{"formula": "monoclinic SnSi5C6", "sg": "Cm, #8", "case": "+2.4% biaxial strain in the (001) plane, other dimensions held", "xc": "HSE06@PBE", "theoretical bandgap [eV]": 2.0}
{"formula": "monoclinic NbW3S8", "sg": "Pm, #6", "xc": "rev-vdW-DF2", "theoretical bandgap [eV]": 0.0}
{"formula": "anticotunnite Cs2S", "xc": "HSE06@PBE", "theoretical bandgap [eV]": 3.3}
{"formula": "rhombohedral SnNb2O6", "sg": "R3, #146", "xc": "HSE06@PBE", "theoretical bandgap [eV]": 3.6, "measured": "SnNb2O6 (C2/c): band gap 2.4 eV"}
{"formula": "geikielite (MgTiO3)", "sg": "R-3", "xc": "PBE", "theoretical bandgap [eV]": 3.6, "measured": "band gap 3.7 eV (geikielite)"}
{"formula": "HfSnO4", "sg": "Cmmm", "case": "+1% biaxial strain in the (001) plane", "xc": "r2SCAN", "theoretical bandgap [eV]": 2.9}
{"formula": "trigonal BaAg2S2", "sg": "P-3m1, #164", "xc": "r2SCAN", "theoretical bandgap [eV]": 1.3}
{"formula": "hexagonal Cs3Cl2Br", "sg": "P-6m2, #187", "xc": "HSE06@PBE", "theoretical bandgap [eV]": 5.5}
{"formula": "cubic TiV2", "sg": "Fd-3m, #227", "case": "on the lattice of HfV2", "xc": "LDA", "theoretical bandgap [eV]": 0.0}
{"formula": "tetragonal HfGeO4", "sg": "P-4m2, #115", "xc": "GW (G0W0@LDA)", "theoretical bandgap [eV]": 2.1}
{"formula": "monoclinic SnSi7", "sg": "Cm, #8", "xc": "HSE06@PBE", "remark": "doubtful: the step to a band edge, which was taken from another method's bands, may not hold here", "theoretical bandgap [eV]": 0.7}
{"formula": "Mg3ZnO4", "sg": "Pm-3m", "case": "at 20 GPa", "xc": "GW (G0W0@PBE)", "theoretical bandgap [eV]": 5.3}
{"formula": "Ru2Cu5Al5", "sg": "R3", "xc": "AM05", "theoretical bandgap [eV]": 0.0}
{"formula": "cubic TiSiO4", "sg": "F-43m, #216", "case": "started as F-43m", "xc": "GW (G0W0@LDA)", "theoretical bandgap [eV]": 7.3}
{"formula": "LaBi3O8", "sg": "Cm", "xc": "TPSS", "theoretical bandgap [eV]": 0.9}
{"formula": "Ta3Te5Se", "sg": "Cm", "xc": "PBE", "theoretical bandgap [eV]": 0.0}